Formula  Symmetry  Case  experiment  Method  Remark  Result
Ce2YO3  P-3m1  -  -  PBE  -  enthalpy of formation -2.86 eV/atom
wurtzite-derived ZnSiN2  -  +2.4% biaxial strain in the (010) plane  -  PBEsol  -  cell volume per atom 10.6 Å³/atom
CrNb3S6  P6322  spins ferromagnetic  CrNb3S6 (sqrt3 x sqrt3 Cr-intercalated 2H-NbS2, P6322): a = 5.74, c = 12.108 Å (293 K, single crystal X-ray diffraction)  PBEsol  -  cell length a 5.706 Å; c-axis lattice parameter 11.89 Å; theoretical density 5.182 g/cc; average nearest-neighbour interatomic distance 2.393 Å
GaAl2Bi3  Imm2  -  -  PBE  doubtful: it includes the strain energy of another functional's geometry  enthalpy of formation 0.04 eV/atom
MgBi2SnO6  R3  -  -  LDA  -  theoretical density 8.504 g/cc; average nearest-neighbour interatomic distance 2.088 Å; cell length a 5.638 Å; c-axis lattice parameter 13.98 Å; avg. NN distance at the Sn site (6 neighbors) 2.065 Å
Sr8VPt3O16  I-4  -  -  PBE+U  -  cell volume per atom 14.3 Å³/atom
VSnSe4  -  sheet, +2% uniaxial strain along a shortest lattice vector  -  PBEsol  -  DOS within ~0.2 eV of EF 0.486 states/eV per atom; energy relative to the unstrained structure 1.828 meV atom⁻¹; uniaxial stress (tension positive) 0.892 N/m
HfTa4NbC6  P3m1  -  -  optB88-vdW  -  DOS within ~0.4 eV of EF 0.314 states/eV per atom